DFT-r2SCAN run on In2TeS (Fmmm, orthorhombic), biaxial ε∥ = -2%, (100) plane finished: longest distance from S to its first shell of neighbours = 2.505 Å, strain normal to the (100) plane = 0.870 %
DFT-r2SCAN run on InGaAlP3 (Cm, monoclinic), 1 GPa (remark: doubtful) finished: electron effective mass = 0.36 electron masses
TPSS run on B1 ScN, biaxial ε∥ = -1.5%, (001) plane finished: volume = 11.2 Å³ per atom; vs experiment: unstrained ScN (Fm-3m): volume = 11.46 Å³/atom (diffraction)
PBEsol0 run on HfSeS (P-3m1, trigonal), biaxial ε∥ = +1.5%, (0001) plane finished: calculated band gap = 1.69 eV
DFT-r2SCAN run on LaCd2 (P6/mmm, hexagonal) finished: lowest optical phonon at the zone centre (negative if imaginary) = 74.07 cm⁻¹
GW (G0W0 from PBE) run on SiGe (Pmma) finished: calculated smallest direct gap = 1.115 eV
rigid-ion Morse (force field) run on ZnZrO3 (R3c, rhombohedral) finished: volume = 11.5 Å³ per atom
PBE+D3(BJ) run on Ta2W2Se5Te3 (P3m1), -2.25% biaxial strain in the (0001) plane finished: volume = 21.3 Å³ per atom
PW91 run on CdI2, sheet finished: mean in-plane Young's modulus of the sheet = 20.77 N/m
DFT-PBEsol run on ScInAlGaN4 (Imma, orthorhombic), biaxial ε∥ = -0.8%, (010) plane finished: volume = 10.2 Å³ per atom
MACE-MPA-0+D3(BJ) (machine-learned potential) run on CuBiTeCl2 (Cmcm, orthorhombic) (remark: without LO-TO splitting) finished: highest zone-center phonon = 287 cm⁻¹
DFT-PBEsol run on cubic SrSnO3 finished: static dielectric constant = 81.5; vs experiment: SrSnO3 (Pnma): static permittivity = 12 (ceramic)
PET-OMat-S (machine-learned potential) run on Al7GaN4P4 (Pm, monoclinic), 4 GPa finished: volume = 14.7 Å³ per atom
PBE0@PBE run on rock salt ZnO, biaxial ε∥ = +2%, (111) plane finished: calculated band gap = 2.98 eV; vs experiment: unstrained ZnO (wurtzite, P63mc): band gap = 3.37 eV
HSE06@PBE run on Ga3Al3NAs5 (Pmm2, orthorhombic), biaxial ε∥ = +1.6%, (001) plane finished: calculated band gap = 1.08 eV
DFT-r2SCAN run on Ba3Cr2O6 (I4/mmm, tetragonal) finished: calculated gap between filled and empty bands at the mesh's k-points, which can be wider than the band gap (0 if under 0.1 eV) = 0.00 eV
HSE06@PBE run on GeSb2Te4, sheet finished: calculated smallest direct gap = 1.218 eV
DFT-PBEsol run on Cd2STe (P3m1, trigonal) (remark: without LO-TO splitting) finished: highest zone-center phonon = 260 cm⁻¹
MACE-MPA-0 (machine-learned potential) run on LiHgSn (P63/mmc, hexagonal) finished: volume = 22.8 Å³ per atom
PET-OMat-S (machine-learned potential) run on InBNAs (R3m, rhombohedral) finished: shear modulus (Hill average) = 50.10 GPa, Young's modulus (Hill average) = 130.4 GPa, elastic constant C11 = 202.7 GPa, elastic constant C12 = 63.95 GPa, elastic constant C13 = 50.79 GPa, elastic constant C33 = 251.6 GPa
DFT-PBE run on Ge5Si (P3m1, trigonal), biaxial ε∥ = +0.75%, (11-20) plane finished: lattice constant a = 4.061 Å, lattice constant c = 9.960 Å, density = 4.592 g/cm³, mean distance to the nearest neighbour = 2.469 Å, shortest distance from Si to its first shell of neighbours = 2.443 Å, longest distance from Si to its first shell of neighbours = 2.474 Å
DFT (LDA) run on GeSi2 (C2/m, monoclinic), [100] axis strained uniaxially by +1.5% finished: calculated band gap = 0.32 eV
DFT-PBE run on Nb5C2N3 (R-3m) finished: formation energy = -0.85 eV per atom
SevenNet-0 (machine-learned potential) run on RuCo2Cu (Cm, monoclinic), biaxial ε∥ = +1.5%, (100) plane finished: volume = 12.1 Å³ per atom